First-principles data

Crystal	Space group	Case	observed	Theory	Remark	Result
Fe3WSi2	P4/mmm	-0.75% uniaxial strain parallel to [100]	-	HSE06	-	V/N 10.8 Å³ per atom
greenockite (cadmium sulfide)	-	+1% (11-20) biaxial strain	unstrained CdS (wurtzite, P63mc): band gap = 2.42 eV (at Γ)	B3PW91	-	calculated min. direct gap 2.232 eV
LaCaNi4In2	P-6m2	-	-	HSE06	-	calculated electronic band gap 0.00 eV
A15 trichromium silicide	-	-2.4% (001) biaxial strain	unstrained Cr3Si (Pm-3n): volume = 11.81 Å³/atom (diffraction)	r²SCAN	-	V/N 10.8 Å³ per atom
MgHgS2	Cm	-	-	AFQMC	-	cohesive energy 2.978 eV/atom
ZnRh2Nb	I4/mmm	-	-	PET-OMat-S (machine-learned potential)	-	lowest zone-center optical phonon frequency (negative if imaginary) 141.7 cm^-1
CaC2N2Se2	C2/c	ε = +3.6% along [010], all other strain components zero	-	HSE06	-	lowest zone-center optical phonon frequency (negative if imaginary) 43.26 cm^-1
Ir2PtCuAl4	C222	-	-	r²SCAN	-	lattice parameter a 5.149 angstrom; cell parameter along the b axis 8.183 angstrom; lattice parameter c 5.217 angstrom; density 11.35 g/cm³; mean distance to the closest neighbouring atom 2.573 angstrom
Zr2N2O	I4/mmm	+1.6% (001) biaxial strain	-	r²SCAN	-	strain energy 5.575 meV/atom; average in-plane normal stress (+ tensile, − compressive) 3.236 GPa
Si4C3Ge	I-42m	+0.8% uniaxial strain parallel to [001]	-	HSE06	-	calculated electronic band gap 0.82 eV
GaCd2Pd	Fmmm	-	-	r²SCAN	-	density 9.237 g/cm³; mean distance to the closest neighbouring atom 2.735 angstrom; lattice parameter a 7.295 angstrom; cell parameter along the b axis 8.805 angstrom; lattice parameter c 8.978 angstrom; first-shell ⟨d⟩ at the Cd site 2.993 angstrom
Al2Nb	P6/mmm	-	-	HSE06	-	V/N 16.1 Å³ per atom
SiSn	R-3m	-	-	r²SCAN	-	V/N 27.2 Å³ per atom
CaSrBa2S4	P2/m	-	-	LDA	-	calculated min. direct gap 1.971 eV
ZrBi2CaO6	R-3	-	-	PBEsol	-	static ε_r 40.6
In2Al2AsSb3	P-4m2	-	-	PBEsol	-	hole eff. mass (directional harmonic avg.) 0.070 m_e; Hill-averaged shear modulus G_H 26.05 GPa; E_Hill 66.78 GPa; C11 91.10 GPa; C12 23.03 GPa
CuBO2	C2/m	-	-	HSE12s	-	calculated electronic band gap 3.90 eV
Al3AuAgSr	P6_3/mmc	-	-	HSE12	-	longitudinal wave velocity of the polycrystalline aggregate 4.723 km s⁻¹; polycrystalline transverse sound velocity 2.760 km s⁻¹; Debye temperature (elastic) 335.3 K
Zr2CaTeO8	Cmmm	+1.5% (001) biaxial strain	-	r²SCAN	without LO-TO splitting	maximum zone-center phonon frequency (no LO-TO splitting) 764 cm^-1
YRb3Cl6	R-3	-	-	r²SCAN+D3(BJ)-ATM	without LO-TO splitting	maximum zone-center phonon frequency (no LO-TO splitting) 270 cm^-1
In6Ir	P4/mmm	-2% (001) biaxial strain	-	r²SCAN	-	lattice strain perpendicular to the (001) planes 2.797 %
Si7C	Amm2	-	-	r²SCAN	-	near-Fermi-level density of states (DOS, window half-width ≈ 0.2 eV) 0.058 states/eV per atom
P2SSe2	R-3m	lattice parameters set to As2SSe2 values	-	LDA	-	calculated electronic band gap 0.00 eV
NiMnCo2B2	Fmm2	+1.5% shear deformation between [001] and [100]	-	PBEsol	-	near-Fermi-level density of states (DOS, window half-width ≈ 0.2 eV) 0.997 states/eV per atom; spin polarization P close to the Fermi level -40.25 %; largest atomic spin magnetic moment 2.302 Bohr magnetons; strain energy 0.718 meV/atom; shearing stress (τ) 1.788 GPa
GaBP2	Pmc2_1	-	-	PET-OMAD-S (machine-learned potential)	-	Debye temperature (elastic) 587.0 K
Al2PSb	P-4m2	-	-	PBEsol on HSE06 bands+SOC	-	hole mobility within the (001) plane at 300 K 807.6 cm2/V·s; ⟨μ_h⟩ in the strained plane (300 K) 631.8 cm2/V·s; μ_p normal to the strained plane at 300 K 807.6 cm2/V·s
rutile iridium oxide	-	+1.12% shear deformation between [100] and [001]	-	r²SCAN	-	near-Fermi-level density of states (DOS, window half-width ≈ 0.2 eV) 0.479 states/eV per atom; strain energy 0.483 meV/atom; shearing stress (τ) 1.303 GPa
Mg2Zn5S7	R3m	-	-	r²SCAN	-	calculated electronic band gap 2.86 eV
B19 TiPt	Pmma	+3% uniaxial strain along [001]	-	LAK	-	near-Fermi-level density of states (DOS, window half-width ≈ 0.2 eV) 0.862 states/eV per atom; mean carrier speed at the Fermi energy 3.516 10⁵ m/s; strain energy 10.88 meV/atom; uniaxial stress (tension positive) 6.883 GPa
AgAcOS	P4/nmm	-	-	vdW-DF-cx	-	lowest zone-center optical phonon frequency (negative if imaginary) 43.30 cm^-1
AuLaS2	Pnnm	-	-	PET-OMat-S (machine-learned potential)	-	E_form -1.42 eV/atom
wurtzite zinc telluride	-	+1.8% shear deformation between [1-100] and [11-20]	-	PBEsol	-	strain energy 0.660 meV/atom; shearing stress (τ) 0.421 GPa